{"formula": "ZrHfTi2O8", "sg": "P-1", "xc": "revPBE", "calculated band gap [eV]": 2.20}
{"formula": "HfZrO4 (HZO)", "sg": "P21/c", "case": "(001) surface plane, 10.7 Å slab", "xc": "HSE03", "calculated band gap [eV]": 4.85}
{"formula": "K3NaBa2Sn2O8", "sg": "P1", "xc": "HSE06@PBE", "calculated band gap [eV]": 3.20}
{"formula": "ilmenite-type sodium niobate", "sg": "R-3", "experiment": "NaNbO3 (perovskite, Pbcm): band gap 3.3 eV", "xc": "PBE", "calculated band gap [eV]": 4.07}
{"formula": "(111) CaCd3 surface", "sg": "Pm-3m", "case": "7.9 Å slab", "xc": "PBEsol", "calculated band gap [eV]": 0.00}
{"formula": "GeSi5", "sg": "Imm2", "xc": "HSE06", "calculated band gap [eV]": 1.18}
{"formula": "(101) PdPb2 surface", "sg": "I4/mcm", "case": "4.4 Å slab", "experiment": "bulk PdPb2 (C16, I4/mcm): band gap 0 eV (a metal, no gap)", "xc": "PBEsol", "calculated band gap [eV]": 0.00}
{"formula": "BiSbSeTe2", "sg": "R3m", "xc": "HSE06@PBE", "remark": "doubtful: the gap is so narrow that the bands may be crossed or inverted", "calculated band gap [eV]": 0.03}
{"formula": "TiPtSi2", "sg": "Pmn21", "xc": "LDA", "calculated band gap [eV]": 0.00}
{"formula": "(11-20) AgCuAl2 surface", "sg": "P-6m2", "case": "8.5 Å slab", "xc": "PBEsol", "calculated band gap [eV]": 0.00}
{"formula": "In2SeS", "sg": "R3m", "xc": "HSE06", "calculated band gap [eV]": 1.40}
{"formula": "Co2HfSi2", "sg": "I4/mmm", "case": "(100) surface, 5.5 Å film", "xc": "PBE", "calculated band gap [eV]": 0.00}
{"formula": "(110) IrNiSi2 surface", "sg": "Pmm2", "case": "8.9 Å slab", "xc": "RPBE", "calculated band gap [eV]": 0.00}
{"formula": "Al3In3P4As2", "sg": "Cm", "xc": "HSE06", "calculated band gap [eV]": 2.12}
{"formula": "(100) CdZn4Se5 surface", "sg": "I-4m2", "case": "6.1 Å slab", "experiment": "Cd0.2Zn0.8Se (alloy, zincblende, F-43m): band gap 2.37 eV (film, 300 K, spectroscopic ellipsometry)", "xc": "vdW-DF-cx", "calculated band gap [eV]": 1.99}
{"formula": "w-boron nitride", "sg": "P63mc", "experiment": "BN (hexagonal, P63/mmc): band gap 6.4 eV (approximate)", "xc": "GW (G0W0 from PBE)", "calculated band gap [eV]": 6.75}
{"formula": "Ga2Al2As3P", "sg": "Pm", "xc": "r2SCAN+D3(BJ)", "calculated band gap [eV]": 1.40}
{"formula": "Sn2SSe3", "sg": "Cm", "case": "sheet, 2 layers", "xc": "HSE06@PBE", "calculated band gap [eV]": 1.44}
{"formula": "(11-20) Pb4S3Se surface", "sg": "R-3m", "case": "10.5 Å slab", "xc": "PBEsol", "calculated band gap [eV]": 0.00}
{"formula": "ZrSSe", "sg": "C2/m", "experiment": "ZrSSe (alloy, P-3m1): band gap 1.32 eV (optical absorption)", "xc": "HSE06@PBE", "calculated band gap [eV]": 1.33}
{"formula": "FeNiB2", "case": "(010) film, about 9 Å thick (on the ordered crystal's own axes)", "xc": "r2SCAN", "calculated band gap [eV]": 0.00}
{"formula": "(001) rock-salt rubidium chloride surface", "case": "19.6 Å slab", "experiment": "bulk RbCl (NaCl structure, Fm-3m): band gap 8.5 eV", "xc": "PBE+D3", "calculated band gap [eV]": 4.86}
{"formula": "(11-20) MgSnAs2 surface", "sg": "R3m", "case": "8.6 Å slab", "xc": "PBE", "calculated band gap [eV]": 0.65}
{"formula": "(110) B3 aluminum phosphide surface", "case": "7.8 Å slab", "experiment": "bulk AlP (F-43m): band gap 2.45 eV (300 K, indirect)", "xc": "LDA", "calculated band gap [eV]": 1.42}
{"formula": "(001) beta-tin telluride surface", "case": "12.6 Å slab", "experiment": "bulk SnTe (Fm-3m): band gap 0.18 eV", "xc": "revPBE", "remark": "doubtful: the k-points may have missed a band edge, or a crossing of bands", "calculated band gap [eV]": 0.62}
{"formula": "(111) cuprite cuprous oxide surface", "case": "12.1 Å slab", "experiment": "bulk Cu2O (cuprite, Pn-3m): band gap 2.06 eV", "xc": "HSEsol", "calculated band gap [eV]": 1.82}
{"formula": "(11-20) AuCuSn2 surface", "sg": "P-3m1", "case": "6.5 Å slab", "xc": "LDA", "calculated band gap [eV]": 0.00}
{"formula": "In2AlP2As", "sg": "P3m1", "xc": "GLLB-SC", "calculated band gap [eV]": 1.20}
{"formula": "WGeSi", "sg": "I4mm", "case": "(110) surface, 9.3 Å film", "xc": "r2SCAN", "calculated band gap [eV]": 0.00}
{"formula": "Zn2SSe", "sg": "P3m1", "case": "(11-20) surface, 5.9 Å film", "xc": "HSE06@PBE", "calculated band gap [eV]": 3.44}
{"formula": "zinc-blende BP", "sg": "F-43m", "case": "(110) surface, 9.6 Å film", "experiment": "bulk BP (zinc blende, F-43m): band gap 2.0 eV", "xc": "HSE06", "calculated band gap [eV]": 1.23}
{"formula": "BiSbSTe2", "sg": "R3m", "xc": "PBE+D3(BJ)+SOC", "remark": "doubtful: the gap is so narrow that the bands may be crossed or inverted", "calculated band gap [eV]": 0.09}